| Formula | Space group | System | experiment | Method | Remark | Result |
|---|---|---|---|---|---|---|
| Zr2SrBaO6 | P4/mmm | under uniaxial strain of -0.8% in the [100] direction | - | DFT-PBEsol | - | unit-cell parameter c 8.327 Å; density 5.845 g/cm³; average nearest-neighbor distance 2.238 Å; shortest bond length from O to its first coordination sphere 2.055 Å; longest O bond length in the first coordination shell 2.108 Å; average lateral strain 0.157 % |
| Ge3Si5 | Amm2 | biaxially strained by +1% in the (100) plane | - | DFT-PBE | doubtful: the result may have an error that comes from the set-up or the analysis | CBM effective mass 0.17 m_0 |
| PtSn4-type Sn4Ir | - | - | - | DFT-PBE | doubtful: it includes the strain energy of another functional's geometry | formation energy -0.2 eV/atom |
| Al2SeS | P3m1 | - | - | r²SCAN+D3(BJ) | - | CBM effective mass 0.53 m_0 |
| AlB7As8 | Imm2 | - | - | GFN1-xTB (tight binding) | doubtful: it relaxed to a cell whose proportions differ from the given one's by over 8% | V/N 16 Å³ per atom |
| Ti2CaBaO6 | I-42m | biaxially strained by +3.6% in the (100) plane | - | rigid-ion Morse (force field) | doubtful | strain energy per atom 32.10 meV atom⁻¹; direction-averaged in-plane stress σ_ip (positive for tension) 11.11 GPa |
| HfSrCO | R3m | biaxially strained by -1.6% in the (0001) plane | - | DFT-PBE | - | V/N 15 Å³ per atom |
| GeSiC2 | R3m | - | - | DFT-r2SCAN | - | calculated direct band gap 2.383 eV |
| PtMo | P-6m2 | - | - | DFT-PBEsol | - | V/N 15 Å³ per atom |
| orthorhombic NiGe | Pnma | +1.5% biaxial strain in the (001) plane | - | DFT-PBE | - | longest Ge bond length in the first coordination shell 2.518 Å; perpendicular strain ε_⊥ along the (001) normal -1.512 % |
| ZnCd2Se3 | P3m1 | biaxially strained by -1.5% in the (11-20) plane | - | Stillinger-Weber (force field) | - | V/N 25 Å³ per atom |
| bismuth(I) iodide (BiI) | P63/mmc | - | - | DFT-PBE | - | average v_F 4.479 10⁵ m/s |
| MoVAs2 | P-6m2 | - | - | TPSS | - | density of electronic states g(E) within roughly 0.2 eV on either side of the Fermi level 0.998 states/eV per atom |
| AlInScN3 | P3m1 | biaxially strained by -1% in the (0001) plane | - | PET-OMat-S (machine-learned potential) | - | V/N 11 Å³ per atom |
| RuNi2Ge | Fm-3m | - | - | DFT-PBE | - | cell parameter a 5.848 Å; density 9.666 g/cm³; average nearest-neighbor distance 2.532 Å |
| α-germanium(II) telluride | R3m | biaxially strained by +1.6% in the (0001) plane | unstrained GeTe (rhombohedral, R3m): highest zone-centre phonon 123 cm⁻¹ (A1 mode, Raman) | DFT-PBEsol | without LO-TO splitting | highest-frequency Γ mode without LO–TO splitting 114 1/cm |
| tetragonal SrTiO3 | I4/mcm | +0.75% biaxial strain in the (001) plane | unstrained SrTiO3 (cubic perovskite, Pm-3m): highest zone-centre phonon 544 cm⁻¹ (single crystal, 300 K, infrared ellipsometry) | rigid-ion Morse (force field) | doubtful: this method may have relaxed the cell to another structure than the given one; without LO-TO splitting | highest-frequency Γ mode without LO–TO splitting 692 1/cm |
| Ca4PdO6 | R-3c | -1.2% biaxial strain in the (0001) plane | - | DFT-r2SCAN | - | CBM effective mass 1.70 m_0 |
| RuTaN | P4/nmm | - | - | DFT (LDA) | doubtful: it includes the strain energy of another functional's geometry | formation energy -0.8 eV/atom |
| Cu2O | Pn-3m | - | highest zone-centre phonon 79 meV (Γ4- (Γ15-) mode) | DFT-PBEsol | without LO-TO splitting | highest-frequency Γ mode without LO–TO splitting 661 1/cm |
| LiAgV2O4 | P2/m | - | - | PET-OMat-S (machine-learned potential) | - | bulk modulus K 121 GPa |
| YFeAsS | P4/nmm | - | - | SevenNet-l3i5 (machine-learned potential) | doubtful: it relaxed to a cell whose proportions differ from the given one's by over 8%; without LO-TO splitting | highest-frequency Γ mode without LO–TO splitting 296 1/cm |
| stannic sulfide (SnS2) | I-42d | - | SnS2 (2H polytype, hexagonal layered, P-3m1): band gap 2.25 eV (single crystal, 300 K, FTIR optical absorption) | HSE06+D3(BJ) | - | calculated band gap 2.7 eV |
| Co2La3 | R-3 | - | - | DFT-PBEsol | - | density of electronic states g(E) within roughly 0.4 eV on either side of the Fermi level 1.012 states/eV per atom |
| HgMg2SeTe2 | I-4m2 | - | - | TASK | - | CBM effective mass 0.20 m_0 |
| NiSb2 | Pnnm | +0.8% biaxial strain in the (010) plane | - | DFT-r2SCAN | - | density of electronic states g(E) within roughly 0.2 eV on either side of the Fermi level 0.387 states/eV per atom; strain energy per atom 1.755 meV atom⁻¹; direction-averaged in-plane stress σ_ip (positive for tension) 1.581 GPa |
| Zn2Ga2S5 | P-3m1 | - | - | DFT (LDA) | - | formation energy -0.8 eV/atom |
| body-centered cubic metallic silver | - | - | Ag (Fm-3m): volume 16.87 Å³/atom (diffraction) | DFT-PBEsol | - | V/N 17 Å³ per atom |
| Hg4SeTe3 | P-43m | under uniaxial strain of -2.4% in the [111] direction | - | DFT-PBE | - | V/N 35 Å³ per atom |
| CoLi2Cl4 | Cmmm | (001) in-plane biaxial strain of -4.5%, no out-of-plane cell relaxation | - | DFT-PBE | doubtful | CBM effective mass 5.85 m_0 |
| lead ferrotantalate (Pb2FeTaO6) | P4/mmm | biaxially strained by +2.4% in the (001) plane | unstrained Pb2FeTaO6 (alloy, R3m): ordered moment 3.08 μB (for Fe, 10 K, neutron powder diffraction) | DFT-PBEsol | not the ground state | density of electronic states g(E) within roughly 0.2 eV on either side of the Fermi level 0.336 states/eV per atom; spin polarization ratio near the Fermi energy -53.16 %; highest spin moment of any atom 2.779 μ_B; strain energy per atom 12.92 meV atom⁻¹; direction-averaged in-plane stress σ_ip (positive for tension) 6.733 GPa |
| RuCu2Ti3 | Pmmn | - | - | DFT (LDA) | - | formation energy -0.2 eV/atom |